Calculated properties

formula & space group & case & measured & functional & remark & volume [Å³/atom] \\
\hline
ScGaAlN₃ & Imm2 & - & - & MACE-MPA-0 (machine-learned potential) & - & 10.0 \\
Ti2FeIr2PdAl2 & P-4m2 & +2% biaxial strain in the (001) plane & - & SevenNet-l3i5 (machine-learned potential) & - & 14.3 \\
Cd₂Sn₂P₃Sb & C2 & - & - & PET-OMat-S (machine-learned potential) & - & 28.5 \\
In2GaAlO6 & P-6m2 & at 10 GPa & - & PET-OMAD-S (machine-learned potential) & - & 10.7 \\
Y2CoPtC & P4/mmm & - & - & DFT (r2SCAN) & - & 17.5 \\
MnCoTe & F4̄3m & +3% uniaxial strain along [111] & - & DFT (PBEsol) & - & 16.2 \\
hcp Ag & P6₃/mmc & -2% biaxial strain in the (11-20) plane & unstrained Ag (P63/mmc): volume 17.81 Å³/atom (diffraction) & HSEsol & - & 16.6 \\
Ir₅Ni & P4/mmm & - & - & DFT (PBEsol) & - & 13.5 \\
Hf4AsC2S & P-6m2 & - & - & DFT (PBEsol) & - & 15.0 \\
Ra₃Sr₃SO₅ & Cm & - & - & DFT (r2SCAN) & - & 22.5 \\
NiZrF₆ & Fm3̄m & +1.5% biaxial strain in the (001) plane & - & PET-OMat-S (machine-learned potential) & - & 16.9 \\
ordered Rb₀.₆Li₀.₄I & Immm & - & - & SevenNet-l3i5+D3(BJ) (machine-learned potential) & - & 37.1 \\
ScInN2 & R3m & -1.5% biaxial strain in the (0001) plane & - & DFT (r2SCAN) & - & 14.8 \\
Ga2S3 & Cmc21 & - & Ga2S3 (Cc): volume 21.34 Å³/atom (294 K, diffraction) & DFT (LDA) & - & 19.3 \\
Ni₂Cu₂InSn & I4mm & - & - & MACE-MPA-0 (machine-learned potential) & - & 15.2 \\
Cs₂GeF₆ & Fm3̄m & - & volume 20.18 Å³/atom (diffraction) & DFT (LDA) & - & 18.3 \\
Sn₆Se₂Te₃S & C2 & - & - & SevenNet-l3i5 (machine-learned potential) & - & 30.1 \\
hcp Mg & - & - & volume 23.24 Å³/atom (diffraction) & MS-B86bl & - & 23.4 \\
Pb₂MgSn₂S₅ & R3̄m & - & - & HISS & - & 23.9 \\
SrGa2B2N & I4/mmm & - & - & SevenNet-0 (machine-learned potential) & - & 14.0 \\
Ba₂CdIn & Fm3̄m & - & - & DFT (r2SCAN) & - & 38.4 \\
MgMn₄Se₂Te₃ & I4̄m2 & - & - & hybrid DFT (HSE06) & - & 30.2 \\
Ti₃SnH & Pm3̄m & - & - & DFT (PBEsol) & - & 14.0 \\
InGaTeS₂ & Cmc2₁ & - & - & PET-OMAD-S+D3(BJ) (machine-learned potential) & - & 23.6 \\
Cu₂HfP₂ & P3̄m1 & - & - & DFT (PBEsol) & - & 14.8 \\
Ca₂RuNi₂ & Immm & - & - & AM05 & - & 18.1 \\
Te2Se & P63mc & - & - & CHGNet 0.3.0+D3(BJ) (machine-learned potential) & doubtful: it relaxed to a cell whose proportions differ from the given one's by over 8% & 26.9 \\
Na₂Ga₂SeTe₃ & C2 & - & - & DFT (PBEsol) & - & 31.1 \\
AgAlSnTe₂S₂ & C2 & - & - & DFT (LDA) & - & 27.0 \\
WOF₄ & I4 & - & WOF4 (C2/m): volume 14.86 Å³/atom (diffraction) & rVV10 & - & 13.8 \\
YCuOSe & P4/nmm & at 5 GPa & - & Hartree-Fock & - & 17.4 \\
AgSnGaF6 & P312 & at 15 GPa & - & DFT (PBEsol) & - & 12.4 \\